Calculated properties

Formula & Symmetry & Case & Method & Result & lab value \\
\hline
BaAl2O4 & Pnma & - & DFT (r2SCAN) & volume 12 Å³/atom & BaAl2O4 (P6322): volume = 14.88 Å³/atom (diffraction) \\
Ag2 Ca3 Sn1 & P$\bar{3}$m1 & - & DFT (r2SCAN) & calculated band gap 0.0 eV & - \\
As2 Cd1 Sn2(01$\bar{1}$5) slab & R$\bar{3}$m & - & RPBE & surface energy 0.2 J/m2 & - \\
Pb23ZnO24 & Amm2 & - & HSE06+D3 & net moment 0.0 μB/atom & - \\
Cu3Ag4 & I4/mmm & (001) surface & DFT (r2SCAN) & surface energy 1.0 J/m2 & - \\
Sr2Ca4N3Cl3 & P-3m1 & - & DFT (r2SCAN) & density 3.31 g/cm³; energy above competing phases 16 meV/atom; cohesive energy 4.28 eV/atom & - \\
Ga2 Mg1 N4 Sn1(100) slab & Pmn2$_{1}$ & - & r²SCAN+rVV10 & surface energy 2.0 J/m2 & - \\
Pt2Al & Pmma & (610) surface & DFT (r2SCAN) & surface energy 1.8 J/m2 & - \\